Q: What does r2SCAN give for Mo2W3N5 [Cm] ((100)-plane biaxial strain: +1%, cell clamped out of plane)?
A: The mean distance to the nearest neighbour is 2.151 Å, the shortest distance from N to its first shell of neighbours is 2.134 Å and the longest distance from N to its first shell of neighbours is 2.305 Å.

Experimentally, HgTe (F-43m) has a volume of 33.85 Å³/atom (diffraction).
Q: What does PBEsol+D3(BJ) give for HgTe [P3_221]?
A: The volume is 27.9 Å³/atom.

Task: estimate the SCAN result for NbTiSrBaO6 [F-43m] (remark: doubtful: it includes the strain energy of another functional's geometry).
Answer: energy of formation -3.30 eV/atom

Task: estimate the MACE-MPA-0 (machine-learned potential) result for BiLa2FeO6 [R-3].
Answer: volume 14.9 Å³/atom

Q: What does PET-OMat-S (machine-learned potential) give for Ruddlesden–Popper Sr3Ti2O7 [I4/mmm] (-0.8% uniaxial strain along [110])?
A: The energy relative to the unstrained cell is 0.584 meV/atom and the uniaxial stress, positive in tension is -1.757 GPa.

Q: What does HSE06+D4 give for ilmenite-type ZnSiO3 [R-3]?
A: The calculated smallest direct gap is 5.706 eV.

Q: What does MACE-MPA-0+D3(BJ) (machine-learned potential) give for GeSiO4 [Cmmm] (under +1.12% shear between [001] and [100])?
A: The lowest optical phonon at the zone centre (negative if imaginary) is 187.2 cm⁻¹.

Task: estimate the PBE+U result for CsBaMnO3 [Cmce].
Answer: volume 20.0 Å³/atom

Task: estimate the PBEsol result for ZrSc2MgO6 [P2_1/c].
Answer: density 4.564 g/cm³, mean distance to the nearest neighbour 2.037 Å, lattice constant a 7.714 Å, lattice constant b 5.181 Å, lattice constant c 5.494 Å and β of the conventional cell 92.52 °

Task: estimate the PBEsol result for In4GaP3As2 [R3m] (-1.2% biaxial strain in the (0001) plane).
Answer: volume 25.0 Å³/atom

Task: estimate the PBEsol result for Co2C [Pnnm] (under +4.5% shear between [001] and [010]).
Answer: density of states within about 0.2 eV of the Fermi level 0.947 states/eV per atom, energy relative to the unstrained cell 5.942 meV/atom and shear stress 4.736 GPa

Q: What does r2SCAN give for Hg4Sn2S5Te [P3m1] (at 2 GPa)?
A: The change in volume is -2.784 %.

Q: What does PBEsol give for Ru4LaGdSi4 [Cmmm] (+0.5% (010) biaxial strain)?
A: The longest distance from Ru to its first shell of neighbours is 2.379 Å and the strain normal to the (010) plane is -0.426 %.

Task: estimate the PBE result for In2AlN3 [P-3m1].
Answer: shear modulus (Hill average) 104.9 GPa, Young's modulus (Hill average) 264.5 GPa, elastic constant C11 333.7 GPa, elastic constant C12 129.8 GPa and elastic constant C13 83.44 GPa

Task: estimate the RPBE result for VTa3O10 [Cm].
Answer: calculated band gap 0.85 eV

Task: estimate the revTPSS result for Hf5C4N [R-3m] (remark: doubtful: it includes the strain energy of another functional's geometry).
Answer: energy of formation -1.32 eV/atom

Q: What does PET-MAD-S 1.6 (machine-learned potential) give for TiZrSr2O6 [P4mm]?
A: The volume is 13.2 Å³/atom.

Q: What does PBE give for CrWO6 [P4/mmm] (remark: doubtful)?
A: The spin polarisation near the Fermi level is -27.97 %.

Task: estimate the MACE-MPA-0 (machine-learned potential) result for MgSnSb2 [R3m].
Answer: volume 34.8 Å³/atom

Q: What does PET-MAD-S 1.6 (machine-learned potential) give for a 2D sheet of CuSnO2?
A: The lowest optical phonon at the zone centre (negative if imaginary) is 160.2 cm⁻¹.

Q: What does LDA give for Ti3VO8 [C222] (constrained to the NbTi3O8 lattice)?
A: The largest spin moment on one atom is 0.835 μB.

Task: estimate the PBE result for hexagonal Laves phase Fe2Sc ((10-10)-plane biaxial strain: -3%, cell clamped out of plane).
Answer: density of states within about 0.4 eV of the Fermi level 0.952 states/eV per atom, spin polarisation near the Fermi level 0.51 % and largest spin moment on one atom 1.295 μB

Task: estimate the PBEsol+D3(BJ) result for Au2H2PCl [Pm] (remark: doubtful: it includes the strain energy of another functional's geometry).
Answer: energy of formation 0.14 eV/atom

Task: estimate the r²SCAN+D3(BJ) result for Mo2SSe2Te [P2_1/m] (-1.2% (001) biaxial strain).
Answer: mean electron mass 0.61 m_e

Task: estimate the PBE+U result for NaSbV2O6 [P4mm].
Answer: calculated gap between filled and empty bands at the mesh's k-points, which can be wider than the band gap (0 if under 0.1 eV) 2.21 eV

Q: What does LDA give for SnCd2GeO6 [R3]?
A: The energy of formation is -1.78 eV/atom.

Experiment gives unstrained ZnO (wurtzite, P63mc) a band gap of 3.44 eV (direct, low temperature).
Q: What does HSE06@PBE give for wurtzite ZnO ([0001] axis strained uniaxially by +0.5%)?
A: The calculated smallest direct gap is 2.435 eV.

Task: estimate the PBE result for Sn2Bi2Au3Pt [P3m1] (pressure: 0.5 GPa).
Answer: volume 24.4 Å³/atom

Task: estimate the PBE result for a 2D sheet of BiSbSTe2 (biaxially strained in plane by +1%).
Answer: energy relative to the unstrained cell 1.268 meV/atom and mean in-plane stress, positive in tension 0.767 N/m

Task: estimate the optB88-vdW result for Ru2Ir [Immm] (remark: doubtful: it includes the strain energy of another functional's geometry).
Answer: energy of formation 0.00 eV/atom

Task: estimate the SCAN result for YB6 [Pm-3m].
Answer: density of states within about 0.2 eV of the Fermi level 0.119 states/eV per atom

Q: What does PBE give for ZnMg3O4 [P4/mmm]?
A: The shear modulus (Hill average) is 102.5 GPa, the Young's modulus (Hill average) is 252.1 GPa, the energy relative to the P3m1 structure is -30.09 meV/atom, the Poisson's ratio (Hill average) is 0.230 and the longitudinal speed of sound in a polycrystal is 8.239 km/s.